EAM (force field) predicts that MgAg2Al2 in C2/m (+3.6% biaxial strain in the (001) plane, other dimensions held) (remark: doubtful: it relaxed to a cell whose proportions differ from the given one's by over 8%) has a min. optical phonon freq. at Γ (imag. as negative) of 20.27 cm^-1.
DFT-PBEsol predicts that Au2 In1 Sb1 Sn2 in No. 115 has a mean atomic volume of 24.7 A^3/atom.
DFT (r2SCAN) predicts that B4 Co2 Mo1 in No. 71 has a cell length a of 3.013 Å, a unit-cell edge length b of 3.045 Å, a cell length c of 12.37 Å, a D_calc of 7.526 g/cm^3 and an average distance from each atom to its closest neighbor of 1.926 Å. In experiments on it, a = 3.018, b = 3.079, c = 12.57 Å (diffraction, on the paper's own axes).
DFT-PBEsol gives Sn2GeSiO8 in Cmm2 a bulk modulus B of 217 GPa.
PET-MAD-S 1.6+D3(BJ) (machine-learned potential) gives ordered Hg0.75Zn0.25S0.5Te0.5 in No. 38 a bulk modulus B of 51 GPa.
RS-DDH+SOC predicts that Pb2HfSnO6 in Imm2 has a theoretical bandgap energy of 2.95 eV.
HSE03 gives VAu4 in I4/mmm (+1.5% biaxial strain in the (001) plane) a density of states N(E) averaged over approximately EF ± 0.2 eV of 0.478 states/eV per atom, a strain energy per atom of 2.785 meV/atom and an average in-plane normal stress (+ tensile, − compressive) of 1.634 GPa.
DFT (LDA) gives Al4 Cu1 Ir2 in No. 166 a theoretical bandgap energy of 0.00 eV.
DFT (LDA) gives B3 N1 P2 in No. 156 an orientationally averaged effective hole mass (harmonic average) of 0.392 m_0.
PET-OMat-S (machine-learned potential) predicts that ordered Hf0.5Zr0.5SnSe4 in No. 2 (remark: doubtful: it includes the strain energy of another functional's geometry) has a formation energy from the elements of -0.79 eV per atom.
PET-MAD-S 1.6+D3(BJ) (machine-learned potential) gives In3GaN2As2 in Cm (-0.5% biaxial strain in the (010) plane) (remark: without LO-TO splitting) a highest-frequency Γ mode without LO–TO splitting of 547 cm^-1.
WC predicts that TiTaN in P4/nmm has a density of states N(E) averaged over approximately EF ± 0.2 eV of 0.466 states/eV per atom.
WC predicts that ordered Mg0.25Hg0.25Zn0.5Se in No. 115 (under biaxial strain of -4.5% in the (001) plane, other dimensions fixed) (remark: without LO-TO splitting) has a highest-frequency Γ mode without LO–TO splitting of 379 cm^-1.
DFT (r2SCAN) predicts that C1 N1 Ta4 in No. 164 has an e-ph resistivity at 300 K (I ∥ ab) of 20.17 μΩ-cm, a ρph(300 K) along c of 13.81 μΩ-cm, an electron-phonon coupling constant λ of 0.481 and an electronic MFP λe (T = 300 K) of 6.992 nm.
r2SCAN+rVV10 predicts that Ti4Cu in I4/m has a density of states N(E) averaged over approximately EF ± 0.2 eV of 1.432 states/eV per atom.
DFT (LDA) gives ordered Zr0.5Ti0.5CuSi2 in No. 99 a density of states N(E) averaged over approximately EF ± 0.2 eV of 0.442 states/eV per atom.
EAM (force field) predicts that Cu1 Ta1 in No. 187 (remark: without LO-TO splitting) has a highest-frequency Γ mode without LO–TO splitting of 238 cm^-1.
PBE0 gives As5 B1 In4 in No. 82 a mean atomic volume of 24.5 A^3/atom.
LAK predicts that HfPdAgSn in F-43m (on the lattice of HfPdAgAl) has a density of states N(E) averaged over approximately EF ± 0.2 eV of 0.311 states/eV per atom and an avg. Fermi velocity vF of 7.558 10⁵ m/s.
DFT-PBEsol predicts that LiZn2GaO4 in I-42m has a theoretical minimum direct band gap of 1.759 eV.
PET-OMAD-S (machine-learned potential) gives GaAl2B2As5 in Imm2 a mean atomic volume of 18.8 A^3/atom.
DFT-PBEsol predicts that B2 Ir3 Sr1 in No. 191 has a bulk modulus B of 237 GPa.
HSE06+D3(BJ) predicts that Al2 S3 in No. 156 (at the lattice parameters of Al2Se3) has a theoretical bandgap energy of 3.07 eV. Experimentally, unstrained Al2 S3 (P61) has a band gap of 4.1 eV.
PET-MAD-S 1.6 (machine-learned potential) gives C1 Hf2 N3 Nb2 in No. 47 a min. optical phonon freq. at Γ (imag. as negative) of 67.44 cm^-1.